Calculated properties

| Crystal | Space group | System | lab value | Theory | Remark | Result |
|---|---|---|---|---|---|---|
| alpha-Bi2SeO5 | - | neutral O vacancy (VO) (site 5 of 6), 32-atom host supercell | - | B3LYP | - | calculated largest eigenvalue gap in the neighborhood of the Fermi level 3.180 eV; calculated HOMO-LUMO gap 3.180 eV |
| chalcopyrite copper indium sulfide(110) | I-42d | 5.9 Å thin film | CuInS2 (chalcopyrite, I-42d): electron affinity 4.04 eV | PBE+D3 | - | electron affinity χ 4.3 eV |
| MoRu | P-6m2 | (11-20) surface, 9.6 Å film | - | PW91 | - | work function φ 4.3 eV |
| CoNiSi4 | P4/mmm | (101) surface, 12.3 Å film | - | PBEsol | - | work function φ 4.9 eV |
| InGaAlSb3 | Cm | - | - | HSE06 | - | calculated largest eigenvalue gap in the neighborhood of the Fermi level 1.063 eV; calculated HOMO-LUMO gap 1.063 eV |
| MgYGa(10-10) | P-62m | 6.2 Å thin film | - | PBEsol | doubtful: it includes the strain energy of another functional's geometry | γ_surf 1.5 J m-2 |
| SnGe4Si(010) | Imm2 | H-capped slab of thickness 6.2 Å | - | AM05 | - | electron affinity χ 3.4 eV |
| B20 PtGa | - | - | a = 4.911 Å (chiral cubic, FeSi-type, single crystal, 300 K, single-crystal X-ray diffraction) | PBEsol | - | a 4.903 Å; mass per unit volume 14.93 g/cm^3; ⟨d_NN⟩ 2.590 Å; shortest interatomic distance d_min 2.590 Å |
| WMo3SeTe7 | Pm | two-dimensional crystal, 1L | - | vdW-DF-cx | - | density of states N(E) averaged over approximately E_F ± 0.2 eV 0.277 states/eV per atom |
| MgCdZn2O4 | Amm2 | - | - | PBE+D3 | - | electron effective mass m* 0.19 m_e |
| Cd4ZnHg3Se8 | Cm | - | - | PBE | - | mass per unit volume 6.205 g/cm^3; ⟨d_NN⟩ 2.625 Å; a 12.32 Å; lattice parameter b 8.719 Å; length of lattice vector c 8.709 Å; lattice parameter β (conventional cell) 90.01 deg |
| HfZr3Si4S4 | I4mm | - | - | PBEsol | - | cell volume per atom 16 Å^3/atom |
| NbP (niobium phosphide) | I41md | - | bulk modulus 207 GPa (synchrotron XRD in a diamond anvil cell) | PBEsol | - | B_0 202 GPa |
| PdNiGeSi | Pmn21 | (100) surface, 8.4 Å film | - | PBE | - | density of states N(E) averaged over approximately E_F ± 0.2 eV 0.455 states/eV per atom |
| beta-aluminum hydride | - | neutral H vacancy (VH), 64-atom simulation cell, Al-rich chemical potentials | - | r2SCAN+D3(BJ) | doubtful: it includes the strain energy of another functional's geometry | formation energy E_f 1.4 eV |
| SnGeSi | P3m1 | Bi substituting for Ge (BiGe) (next to 3 Ge and 1 Sn), substituted fraction x = 1/8 | - | PBEsol | - | a 4.221 Å; length of lattice vector c 10.27 Å; average bond length at the dopant site (4 nearest neighbors) 2.809 Å; relative variation of the volume per atom 3.066 % |
| TaNbO5(010) | Cm | 3.8 Å thin film | - | SevenNet-l3i5 (machine-learned potential) | - | γ_surf 0.5 J m-2 |
| CSi3 | R3m | - | - | Tersoff (force field) | - | cell volume per atom 14 Å^3/atom |
| 2H-gallium antimonide | - | - | - | r2SCAN | - | a 4.323 Å; length of lattice vector c 7.132 Å |
| Ga6P3Sb2As | Pm | - | - | r2SCAN | - | electron effective mass m* 0.08 m_e |
| Ba3SrAl2Nb2O12 | I4mm | - | - | PBEsol | - | speed of sound (shear waves, polycrystal) 4.201 km s⁻¹; Debye temperature derived from elastic moduli 597.3 K |
| zinc-blende cadmium telluride(110) | F-43m | 9.2 Å thin film | bulk CdTe (F-43m): band gap 1.5 eV (bulk) | HSE06@PBE | - | calculated E_g (direct) 2.170 eV |
| HfSiO4 (hafnium silicate) | F-43m | Ga substituting for Si (GaSi), substituted fraction x = 1/4 | - | MS2 | doubtful: it includes the strain energy of another functional's geometry | ΔE_sub 6.0 eV |
| Pt2CuZn(110) | Fm-3m | 6.4 Å thin film | - | PBEsol | - | γ_surf 1.8 J m-2 |
| NiZnAl4 | I422 | - | - | MACE-MPA-0 (machine-learned potential) | - | arithmetic mean of the Voigt and Reuss shear moduli 41.68 GPa; Young's modulus (Voigt–Reuss–Hill average) 110.8 GPa; stiffness matrix element C11 164.1 GPa; stiffness matrix element C12 91.05 GPa; stiffness matrix element C13 66.25 GPa; stiffness matrix element C33 194.3 GPa |
| TiNbGeSi3 | C2 | - | - | SevenNet-l3i5 (machine-learned potential) | - | B_0 144 GPa |
| ordered Sn0.5Ge0.5O2 | Cmmm | neutral Ge vacancy (VGe), 24-atom host supercell | - | AM05 | - | net spin magnetic moment per cell 3.948 Bohr magnetons; maximum local spin moment 0.570 Bohr magnetons |
| TiPtSe4 | P-3m1 | As substituting for Se (next to 3 Ti), 1 in 16 | - | rev-vdW-DF2 | doubtful: it includes the strain energy of another functional's geometry | ΔE_sub 1.3 eV |
| orthorhombic tridymite (silica) | C2221 | (110) face, 13.2 Å thin film | bulk SiO2 (P42/mnm): optical gap 8.75 eV (single crystal, 290 K, optical absorption threshold) | HSE06 | - | calculated E_g (direct) 3.175 eV |
| wurtzite magnesium telluride(11-20) | - | 16.0 Å thin film | - | PBEsol | - | electron affinity χ 3.3 eV |
| TiWAsP | Imm2 | - | - | PET-OMAD-S (machine-learned potential) | without LO-TO splitting | highest optical phonon frequency at Γ 402 cm-1 |
| ordered Mg0.8Zn0.2O | Immm | - | - | PBEsol | - | speed of sound (shear waves, polycrystal) 5.123 km s⁻¹; Debye temperature derived from elastic moduli 799.5 K |